Simulation summary

Within r2SCAN, Ca3Au in No. 62 is found to have an average volume per atom of 33 A^3/atom. Measurements on Ca3Au (Pnma) find a volume of 33.03 Å³/atom (diffraction). YMn2Al5 in No. 139 was studied in r2SCAN, where its average volume per atom equals 17 A^3/atom. Within r2SCAN, Zr4Al11Si in No. 47 is found to have an average volume per atom of 17 A^3/atom. Sc3Zr2Ag3 in No. 71 was studied in r2SCAN, where its average volume per atom equals 21 A^3/atom.